Formula	Space group	Case	Method	Remark	Result	experiment
ordered Hf0.5Zr0.5B2	P6/mmm	1 + 1 superlattice	PET-OMat-S (machine-learned potential)	-	shear modulus (Hill average) 231.3 GPa; Young's modulus (Hill average) 521.6 GPa; elastic constant C11 553.4 GPa; elastic constant C12 37.90 GPa; elastic constant C13 124.2 GPa; elastic constant C33 423.0 GPa	Hf0.5Zr0.5B2 (alloy, P6/mmm): Young's modulus = 528.2 GPa (98% dense, micro-indentation)
Ba4Cu3Ag3	P2/m	1 + 1 superlattice	PET-OMat-S (machine-learned potential)	-	shear modulus (Hill average) 11.65 GPa; Young's modulus (Hill average) 30.24 GPa; Poisson's ratio (Hill average) 0.298; longitudinal speed of sound in a polycrystal 2.715 km/s; transverse speed of sound in a polycrystal 1.455 km/s; elastic Debye temperature 152.2 K	-
TaTiSi	P4/mbm	1 + 1 superlattice	PET-MAD-S 1.6 (machine-learned potential)	-	shear modulus (Hill average) 97.84 GPa; Young's modulus (Hill average) 242.8 GPa; Poisson's ratio (Hill average) 0.240; longitudinal speed of sound in a polycrystal 5.625 km/s; transverse speed of sound in a polycrystal 3.288 km/s; elastic Debye temperature 433.4 K	-
HfTiCr4	Pmma	2 + 2 superlattice	PET-OMat-S (machine-learned potential)	-	shear modulus (Hill average) 59.78 GPa; Young's modulus (Hill average) 162.7 GPa; Poisson's ratio (Hill average) 0.361; longitudinal speed of sound in a polycrystal 5.678 km/s; transverse speed of sound in a polycrystal 2.651 km/s; elastic Debye temperature 367.6 K	-
HfTiSe3	P2_1/m	-	SevenNet-l3i5 (machine-learned potential)	-	shear modulus (Hill average) 28.30 GPa; Young's modulus (Hill average) 71.73 GPa; highest zone-centre vibration of the computed cell 282.1 cm⁻¹; Poisson's ratio (Hill average) 0.268; longitudinal speed of sound in a polycrystal 3.545 km/s; transverse speed of sound in a polycrystal 1.997 km/s	-
Ta2Nb5V5	P2/c	2 + 2 superlattice	PET-OMat-S (machine-learned potential)	-	shear modulus (Hill average) 28.34 GPa; Young's modulus (Hill average) 80.57 GPa; Poisson's ratio (Hill average) 0.421; longitudinal speed of sound in a polycrystal 4.780 km/s; transverse speed of sound in a polycrystal 1.763 km/s; elastic Debye temperature 234.5 K	-
NaLiPbGeBr3Cl3	R3	1 + 1 superlattice	PET-OMat-S (machine-learned potential)	-	shear modulus (Hill average) 5.92 GPa; Young's modulus (Hill average) 14.49 GPa; elastic constant C11 18.16 GPa; elastic constant C12 6.81 GPa; elastic constant C13 4.23 GPa; elastic constant C33 13.29 GPa	-
InBiTe2	R-3m	-	PET-OMAD-S+D3(BJ) (machine-learned potential)	-	shear modulus (Hill average) 17.76 GPa; Young's modulus (Hill average) 46.88 GPa; elastic constant C11 74.01 GPa; elastic constant C12 25.08 GPa; elastic constant C13 39.64 GPa; elastic constant C33 43.39 GPa	-
CoNi3Se2S2	P-42m	2 + 2 superlattice	PBEsol	-	shear modulus (Hill average) 23.81 GPa; Young's modulus (Hill average) 62.17 GPa; Poisson's ratio (Hill average) 0.306; longitudinal speed of sound in a polycrystal 3.870 km/s; transverse speed of sound in a polycrystal 2.047 km/s; elastic Debye temperature 266.5 K	-
LiAgP2	Cc	-	MACE-MPA-0 (machine-learned potential)	doubtful	shear modulus (Hill average) 16.72 GPa; Young's modulus (Hill average) 44.85 GPa; highest zone-centre vibration of the computed cell 354.4 cm⁻¹; Poisson's ratio (Hill average) 0.341; longitudinal speed of sound in a polycrystal 4.117 km/s; transverse speed of sound in a polycrystal 2.022 km/s	-
TaMoMnGe	F-43m	-	PET-OMat-S (machine-learned potential)	-	shear modulus (Hill average) 62.82 GPa; Young's modulus (Hill average) 168.7 GPa; elastic constant C11 228.3 GPa; elastic constant C12 154.6 GPa; elastic constant C44 89.74 GPa; highest zone-centre vibration of the computed cell 222.2 cm⁻¹	-
MgO	-	-	PBEsol	-	shear modulus (Hill average) 125.4 GPa; Young's modulus (Hill average) 297.5 GPa; elastic constant C11 293.4 GPa; elastic constant C12 90.38 GPa; elastic constant C44 144.4 GPa; Poisson's ratio (Hill average) 0.186	shear modulus = 130.3 GPa (periclase, 298 K, isotropic average), Young's modulus = 310 GPa (ceramic, typical value), C11 = 294 GPa (periclase, single crystal, 298 K, adiabatic), C12 = 95.1 GPa (293 K), C44 = 148 GPa (single crystal, 298 K, adiabatic), Poisson's ratio = 0.185 (rock salt, 300 K, Hill average of single-crystal constants, ultrasonic pulse)
LaYIr2AlGa2	Cm	1 + 1 superlattice	MACE-MPA-0 (machine-learned potential)	-	shear modulus (Hill average) 40.34 GPa; Young's modulus (Hill average) 106.1 GPa; highest zone-centre vibration of the computed cell 289.5 cm⁻¹; Poisson's ratio (Hill average) 0.315; longitudinal speed of sound in a polycrystal 4.022 km/s; transverse speed of sound in a polycrystal 2.090 km/s	-
LuVCo4	F-43m	-	MACE-MPA-0 (machine-learned potential)	-	shear modulus (Hill average) 23.45 GPa; Young's modulus (Hill average) 65.54 GPa; elastic constant C11 140.2 GPa; elastic constant C12 89.38 GPa; elastic constant C44 22.24 GPa; highest zone-centre vibration of the computed cell 294.6 cm⁻¹	-
ordered InSb0.5As0.5	P4/nmm	2 + 2 superlattice	MACE-MPA-0 (machine-learned potential)	-	shear modulus (Hill average) 16.83 GPa; Young's modulus (Hill average) 45.54 GPa; Poisson's ratio (Hill average) 0.353	-
ordered CdSe0.5S0.5	P3m1	3 + 3 superlattice	r²SCAN	-	shear modulus (Hill average) 15.72 GPa; Young's modulus (Hill average) 43.14 GPa; Poisson's ratio (Hill average) 0.372; longitudinal speed of sound in a polycrystal 3.874 km/s; transverse speed of sound in a polycrystal 1.750 km/s; elastic Debye temperature 195.5 K	-
Be8CoIrAl2	P-4m2	1 + 1 superlattice	PET-OMat-S (machine-learned potential)	-	shear modulus (Hill average) 153.7 GPa; Young's modulus (Hill average) 354.6 GPa; Poisson's ratio (Hill average) 0.153; longitudinal speed of sound in a polycrystal 8.138 km/s; transverse speed of sound in a polycrystal 5.208 km/s; elastic Debye temperature 812.7 K	-
MgZn3Hg2TeSSe4	Cm	1 + 1 superlattice	PET-OMAD-S (machine-learned potential)	-	shear modulus (Hill average) 18.01 GPa; Young's modulus (Hill average) 48.56 GPa; highest zone-centre vibration of the computed cell 348.5 cm⁻¹; Poisson's ratio (Hill average) 0.348; longitudinal speed of sound in a polycrystal 3.588 km/s; transverse speed of sound in a polycrystal 1.732 km/s	-
CdZn5Se3S3	R3	1 + 1 superlattice	PET-OMAD-S (machine-learned potential)	-	shear modulus (Hill average) 27.30 GPa; Young's modulus (Hill average) 71.89 GPa; elastic constant C11 102.7 GPa; elastic constant C12 49.87 GPa; elastic constant C13 40.34 GPa; elastic constant C33 122.7 GPa	-
Cd4S2SeTe	I-4	-	Stillinger-Weber (force field)	-	shear modulus (Hill average) 31.74 GPa; Young's modulus (Hill average) 79.63 GPa; elastic constant C11 88.99 GPa; elastic constant C12 36.68 GPa; elastic constant C13 36.82 GPa; elastic constant C33 87.77 GPa	-
Yb2PdPtSb2	P-4m2	1 + 1 superlattice	r²SCAN	-	shear modulus (Hill average) 37.03 GPa; Young's modulus (Hill average) 97.50 GPa; Poisson's ratio (Hill average) 0.317; longitudinal speed of sound in a polycrystal 3.638 km/s; transverse speed of sound in a polycrystal 1.885 km/s; elastic Debye temperature 218.8 K	-
CsRbZn2Sb2	P-3m1	-	PET-OMat-S (machine-learned potential)	-	shear modulus (Hill average) 16.45 GPa; Young's modulus (Hill average) 39.76 GPa; elastic constant C11 67.59 GPa; elastic constant C12 17.38 GPa; elastic constant C13 5.13 GPa; elastic constant C33 31.91 GPa	-
Mo2NiPt	Pmm2	1 + 1 superlattice	EAM (force field)	-	shear modulus (Hill average) 16.23 GPa; Young's modulus (Hill average) 46.76 GPa; highest zone-centre vibration of the computed cell 199.8 cm⁻¹; Poisson's ratio (Hill average) 0.441; longitudinal speed of sound in a polycrystal 3.512 km/s; transverse speed of sound in a polycrystal 1.141 km/s	-
Li4ReWS6	R32	2 + 2 superlattice	PET-OMat-S (machine-learned potential)	-	shear modulus (Hill average) 57.67 GPa; Young's modulus (Hill average) 140.3 GPa; Poisson's ratio (Hill average) 0.217; longitudinal speed of sound in a polycrystal 5.439 km/s; transverse speed of sound in a polycrystal 3.270 km/s; elastic Debye temperature 435.2 K	-